Calculated properties

When CdO [Fm-3m] is calculated with HSE06+D3 (remark: of the electrons alone, at long wavelengths), the refractive index is 2.26 and the refractive index anisotropy (Δn) is 0.000. Measurements on it find a refractive index of 2.37 (at 589 nm).

We ran r2SCANh on rhombohedral zinc germanate [R-3, rhombohedral] and found that its calculated Eg (direct) is 3.73 eV. Experiment gives it a band gap of 4.4 eV (powder, diffuse reflectance).

We ran r2SCAN+D4 on antifluorite magnesium stannide and found that its shear modulus of a randomly oriented polycrystal is 37.2 GPa, its polycrystalline Young's modulus E is 88.5 GPa, its Poisson's ratio (polycrystalline average) is 0.188, its elastic modulus C11 is 90.3 GPa, its elastic modulus C12 is 25.8 GPa and its elastic modulus C13 is 25.8 GPa. As measured, it has a shear modulus of 34.2 GPa (Voigt average from measured stiffnesses), a C11 of 82.4 GPa (sound velocities) and a C12 of 20.8 GPa (sound velocities).

When L12 LuPt3 [Pm-3m] is calculated with SCAN, the unit-cell parameter a is 4.018 Å. In experiments on LuPt3 (Pm-3m), a = 4.027 Å (X-ray powder diffraction).

When orthorhombic silver chromate is calculated with revPBE+D3 (remark: D3 may have made this false), the unit-cell parameter a is 10.057 Å, the length of lattice vector b is 6.933 Å and the lattice parameter c is 5.603 Å. Experimentally, it has a = 10.065, b = 7.013, c = 5.538 Å (powder X-ray diffraction, on the paper's own axes).

We ran optB86b-vdW on rock salt lead telluride [Fm-3m, cubic] and found that its elastic modulus C33 is 120 GPa, its elastic modulus C44 is 13.8 GPa and its elastic modulus C66 is 13.8 GPa. In the lab, it shows a C44 of 13.4 GPa (at 303 K).

When monoclinic RbBiGeS4 [P2_1/c, monoclinic] is calculated with B3LYP (remark: it relaxed far from the starting structure), the calculated Eg (direct) is 3.61 eV.

When B2 YIr [Pm-3m, cubic] is calculated with HSEsol, the unit-cell parameter a is 3.380 Å. When YIr (Pm-3m) is measured, a = 3.4 Å.

We ran r2SCAN+U on cubic Fe3Al2Si3O12 [Ia-3d, cubic] and found that its elastic modulus C33 is 307 GPa, its elastic modulus C44 is 95.0 GPa and its elastic modulus C66 is 95.0 GPa. Experimentally, it has a C44 of 94.4 GPa (almandine garnet, single crystal, 293 K, natural garnet).

We ran rVV10 on Co3S4 [Fd-3m] and found that its formation energy from the elements is -0.48 eV/atom. Measurements on it find a formation enthalpy of -358.99 kJ/mol (298 K).

We ran B3LYP on calcite CaCO3 [R-3c] and found that its calculated Eg (direct) is 7.55 eV.

We ran BEEF-vdW on orthorhombic antimony sulfobromide [Pnma, orthorhombic] and found that its formation energy from the elements is -0.47 eV/atom.

We ran DFT (PBE) on ThOTe [P4/nmm] and found that its V/N is 22.0 Å³/atom. In the lab, it shows a volume of 21.47 Å³/atom (diffraction).

We ran revPBE on tetragonal LuAu2 [I4/mmm, tetragonal] and found that its formation energy from the elements is -0.85 eV/atom.

When rock salt sodium fluoride is calculated with B3LYP, the unit-cell parameter a is 4.645 Å. When it is measured, a = 4.634 Å (villiaumite, rock salt, 298 K, X-ray diffraction).

When L12 HfRh3 is calculated with BLYP, the longitudinal sound velocity is 5.05 km/s, the transverse sound speed cT is 2.76 km/s and the Debye temperature TD is 360 K. In experiments on it, the Debye temperature is 400 K (calorimetric, annealed 3 h at 1700 C).

We ran revPBE+D3 on Ag3PO4 [P-43n] and found that its V/N is 13.8 Å³/atom. As measured, it has a volume of 13.68 Å³/atom (diffraction).

When YbTe [Fm-3m] is calculated with B3LYP, the K0 is 35 GPa. In the lab, it shows a bulk modulus of 46 GPa (powder, high-pressure X-ray diffraction).

When α-potassium bifluoride is calculated with DFT-LDA, the unit-cell parameter a is 5.461 Å and the lattice parameter c is 6.513 Å. Experiment gives it a = 5.67, c = 6.81 Å (tetragonal).

We ran LC-ωPBE on cubic magnesium germanide (at the r²SCAN equilibrium geometry) and found that its calculated Eg (direct) is 5.79 eV. In the lab, it shows a smallest direct gap of 1.64 eV.

When scheelite-type lithium gadolinium fluoride is calculated with r2SCAN+D3, the m_spin(Gd) is 6.87 Bohr magnetons.

We ran DFT (PBEsol) on 1T-chromium ditelluride and found that its unit-cell parameter a is 3.750 Å and its lattice parameter c is 5.986 Å. When it is measured, a = 3.782, c = 6.02 Å (single crystal, 120 K, single-crystal X-ray diffraction).

We ran revPBE+D3 on body-centered cubic tantalum and found that its K0 is 210 GPa. Experimentally, Ta (Im-3m) has a bulk modulus of 194 GPa (isothermal, pressure derivative fixed from ultrasonics, diamond anvil cell XRD).

When monoclinic BiCdO2Cl [P2_1/m, monoclinic] is calculated with optB86b-vdW, the formation energy from the elements is -1.34 eV/atom.